First-principles data

* trigonal GaInTeSe (space group P3m1): r2SCAN and r2SCAN+rVV10 electronic permittivity 9.28, ionic permittivity 2.74, refractive index 3.05, birefringence 0.083, reflectance below the gap 0.256, electronic polarisability 20.9 Å³ per formula unit
* rhombohedral YAgSe$_2$O$_8$ (space group R$\bar{3}$): r²SCAN (remark: has imaginary modes) electronic permittivity 3.22, refractive index 1.79, birefringence 0.011, reflectance below the gap 0.081, electronic polarisability 17.0 Å³ per formula unit, highest polar longitudinal frequency 970 cm-1
* orthorhombic rubidium cobalt selenide Rb$_2$CoSe$_2$ (space group Ibam): HSE electronic permittivity 4.03, refractive index 2.01, birefringence 0.245, reflectance below the gap 0.112, electronic polarisability 18.6 Å³ per formula unit
* orthorhombic dibarium diphosphate (space group Pnma): HSE electronic permittivity 2.55, refractive index 1.60, birefringence 0.004, reflectance below the gap 0.053, electronic polarisability 14.8 Å³ per formula unit
* Cu2FeCrO4 (space group P-3m1): r2SCAN+U and HSE06 electronic permittivity 5.92, ionic permittivity 4.92, refractive index 2.43, birefringence 0.231, reflectance below the gap 0.174, electronic polarisability 13.3 Å³ per formula unit
* Sr2ScMoO6 (space group P21/c): HSE electronic permittivity 4.85, refractive index 2.20, birefringence 0.065, reflectance below the gap 0.141, electronic polarisability 17.3 Å³ per formula unit
* TeO2 (space group P-1): r2SCAN and r2SCAN+rVV10 electronic permittivity 4.88, ionic permittivity 16.9, refractive index 2.21, birefringence 0.400, reflectance below the gap 0.142, electronic polarisability 6.07 Å³ per formula unit [measured: TeO2 (P41212): refractive index 2.35; TeO2 (alpha, tetragonal paratellurite, P41212): electronic permittivity 5.38 (single crystal, along c, 300 K, FT-IR reflectance); TeO2 (tellurite, Pbca): size of the birefringence 0.35 (single crystal, at 671 nm)]
* tetragonal MgCu$_2$SiTe$_4$ (space group I$\bar{4}$2m): HSE electronic permittivity 8.13, refractive index 2.85, birefringence 0.131, reflectance below the gap 0.231, electronic polarisability 36.8 Å³ per formula unit
* tetragonal Cu$_2$AgPSe$_4$ (space group I$\bar{4}$2m): r²SCAN electronic permittivity 11.5, ionic permittivity 1.82, refractive index 3.39, birefringence 0.122, reflectance below the gap 0.297, electronic polarisability 32.3 Å³ per formula unit
* monoclinic sodium chromium fluoride Na$_2$CrF$_4$ (space group P2$_1$/c): r2SCAN+U and HSE06 electronic permittivity 2.02, ionic permittivity 4.00, refractive index 1.42, birefringence 0.036, reflectance below the gap 0.030, electronic polarisability 5.38 Å³ per formula unit
* CaPtF6 (space group R-3): r²SCAN electronic permittivity 2.42, ionic permittivity 2.28, refractive index 1.55, birefringence 0.026, reflectance below the gap 0.047, electronic polarisability 8.97 Å³ per formula unit
* hexagonal lithium cobalt oxide Li$_8$CoO$_6$ (space group P6$_3$cm): r2SCAN+U and HSE06 electronic permittivity 3.26, ionic permittivity 4.33, refractive index 1.81, birefringence 0.000, reflectance below the gap 0.083, electronic polarisability 14.3 Å³ per formula unit
* monoclinic CoCl$_2$·2H$_2$O (space group C2/m): r2SCAN+U+rVV10 and HSE06 (remark: has imaginary modes) electronic permittivity 2.84, ionic permittivity 4.78, refractive index 1.68, birefringence 0.094, reflectance below the gap 0.065, electronic polarisability 9.65 Å³ per formula unit [measured: refractive index 1.62]
* monoclinic Pb$_2$SeO$_4$F$_2$ (space group C2/c): HSE electronic permittivity 3.58, refractive index 1.89, birefringence 0.019, reflectance below the gap 0.095, electronic polarisability 15.1 Å³ per formula unit
* tetragonal Zn$_3$Mg$_2$SeS$_4$ (space group I$\bar{4}$m2): HSE electronic permittivity 4.65, refractive index 2.16, birefringence 0.024, reflectance below the gap 0.134, electronic polarisability 28.0 Å³ per formula unit
* monoclinic Ba$_2$PO$_4$I (space group P2$_1$/c): HSE electronic permittivity 2.95, refractive index 1.72, birefringence 0.043, reflectance below the gap 0.070, electronic polarisability 17.0 Å³ per formula unit
* normal spinel Mg2TiO4 (space group Fd-3m): r²SCAN electronic permittivity 3.56, ionic permittivity 6.01, refractive index 1.89, birefringence 0.000, reflectance below the gap 0.094, electronic polarisability 8.08 Å³ per formula unit [measured: refractive index 1.959 (cubic, at 589 nm)]
* orthorhombic Cu$_2$BaSiS$_4$ (space group I222): r²SCAN electronic permittivity 5.55, refractive index 2.36, birefringence 0.120, reflectance below the gap 0.163, electronic polarisability 25.7 Å³ per formula unit, highest polar longitudinal frequency 526 cm-1
* AgTaO(SeO3)2 (space group Cmcm): r2SCAN and r2SCAN+rVV10 electronic permittivity 4.36, ionic permittivity 20.7, refractive index 2.09, birefringence 0.263, reflectance below the gap 0.124, electronic polarisability 19.0 Å³ per formula unit
* Eu2HoTaO6 (space group P21/c): HSE electronic permittivity 4.44, refractive index 2.11, birefringence 0.019, reflectance below the gap 0.127, electronic polarisability 17.6 Å³ per formula unit
* monoclinic mercury cadmium telluride HgCdTe$_2$ (space group Cm): r2SCAN and r2SCAN+rVV10 electronic permittivity 10.7, ionic permittivity 5.51, refractive index 3.27, birefringence 0.047, reflectance below the gap 0.283, electronic polarisability 25.3 Å³ per formula unit
* PbTeO3 (space group P41): HSE electronic permittivity 4.67, refractive index 2.16, birefringence 0.040, reflectance below the gap 0.135, electronic polarisability 11.3 Å³ per formula unit [measured: PbTeO3 (plumbotellurite, α, orthorhombic): refractive index 2.23 (at 589 nm)]
* GaCrTaO6 (space group P42nm): HSE electronic permittivity 5.83, refractive index 2.41, birefringence 0.015, reflectance below the gap 0.172, electronic polarisability 13.7 Å³ per formula unit
* CH2HgN5 (space group P21/c): r2SCAN and r2SCAN+rVV10 electronic permittivity 3.48, ionic permittivity 2.85, refractive index 1.86, birefringence 0.415, reflectance below the gap 0.091, electronic polarisability 11.4 Å³ per formula unit